DFT results

crystal & symmetry & case & method & remark & volume per atom [Å3/atom] & experiment \\
\hline
orthorhombic TiSi$_{3}$O$_{8}$ & Cmmm & - & PBE & - & 8.7 & - \\
cubic TiMoRe$_{2}$ & Fm$\bar{3}$m & - & PBE & - & 15.2 & - \\
rhombohedral AgCrSeTe & R3m & under biaxial strain of -1.5% in the (0001) plane & PBEsol & - & 26.0 & - \\
orthorhombic Cr$_{2}$NiCAs & Amm2 & - & PBE & - & 11.3 & - \\
orthorhombic Cu$_{6}$SnSb & Pmm2 & uniaxial [001] strain of -1.5% & PBE+D3 & - & 14.0 & - \\
cubic ZrZn$_{3}$ & Pm$\bar{3}$m & - & LDA & - & 15.4 & - \\
TiO$_{2}$-II & Pbcn & - & SevenNet-0 (machine-learned potential) & - & 10.5 & TiO2 (P42/mnm): volume 10.41 Å³/atom (diffraction) \\
tetragonal Fe$_{5}$Co$_{2}$PdNi$_{2}$ & P4/mmm & uniaxial [001] strain of +0.75% & EAM (force field) & doubtful: it relaxed to a cell whose proportions differ from the given one's by over 8% & 11.8 & - \\
rhombohedral Ta$_{2}$MoVC$_{4}$ & R$\bar{3}$m & under biaxial strain of +1% in the (0001) plane & PBEsol & - & 10.4 & - \\
rhombohedral Zr$_{2}$CN & R$\bar{3}$m & uniaxial [11$\bar{2}$0] strain of -0.75% & PET-OMAD-S (machine-learned potential) & - & 12.2 & - \\
orthorhombic W$_{2}$MoS$_{9}$ & Cmmm & under an applied pressure of 2 GPa & PBEsol & - & 26.6 & - \\
rhombohedral MgCdS$_{2}$ & R$\bar{3}$m & - & SevenNet-l3i5 (machine-learned potential) & - & 19.5 & - \\